With r²SCAN+D3(BJ), we obtain for Zr$_2$GeAsTe$_2$ in P$\bar{4}$m2 a mean atomic volume of 21.7 Å³ per atom.

Calculations on MoPt3 in Pm-3m (-0.75% biaxial strain in the (001) plane) with r2SCAN meta-GGA yield a mean atomic volume of 15.4 Å³ per atom.

With BEEF-vdW, we obtain for RuCu2Al4 in Cmmm a mean atomic volume of 14.8 Å³ per atom.

Calculations on Sr3PbCu2O6 in P1 (Cm order) with HSE06 hybrid DFT (remark: doubtful: this method may have relaxed the cell to another structure than the given one) yield a mean atomic volume of 14.9 Å³ per atom.

Calculations on InGa$_5$P$_2$As$_4$ in P3m1 with GGA-PBEsol yield a mean atomic volume of 22.6 Å³ per atom.

With TM, we obtain for Ba2MnNbO6 in Fm-3m (remark: not the ground state) a mean atomic volume of 13.2 Å³ per atom.

Calculations on Au$_2$BiScSe$_4$ in Amm2 with GGA-PBEsol yield a mean atomic volume of 26.4 Å³ per atom.

With DFT-LDA, we obtain for Zr2Sn3Se10 in C2/m a mean atomic volume of 24.7 Å³ per atom.

With PET-OMat-S (machine-learned potential), we obtain for USiS in P4/nmm ((001) biaxial strain, ε = +0.8%) a mean atomic volume of 19.0 Å³ per atom. When unstrained USiS (P4/nmm) is measured, the volume is 19.59 Å³/atom (diffraction).

Calculations on LiICl$_2$ in P6$_3$/mmc (P = 0.5 GPa) with rSCAN yield a mean atomic volume of 26.5 Å³ per atom.

With GGA-PBEsol, we obtain for NbAg$_3$ in P4/nmm a mean atomic volume of 16.8 Å³ per atom.

With HSE06 hybrid DFT, we obtain for PdIn5 in P4/mmm (-1.5% uniaxial strain along [110]) a mean atomic volume of 25.2 Å³ per atom.

Calculations on Nb3W2Mo3 in Immm (-1% biaxial strain in the (001) plane) with PET-OMat-S (machine-learned potential) yield a mean atomic volume of 16.6 Å³ per atom.

With MS0, we obtain for Ti3Nb3Au2 in R32 a mean atomic volume of 16.9 Å³ per atom.

With HSE06 hybrid DFT, we obtain for Ba$_4$SnCl$_{10}$ in I4/m a mean atomic volume of 31.8 Å³ per atom.

Calculations on TiV$_2$Mn in Fm$\bar{3}$m with LAK (remark: doubtful: a missing or small moment may come from starting with too little spin, or none) yield a mean atomic volume of 13.7 Å³ per atom.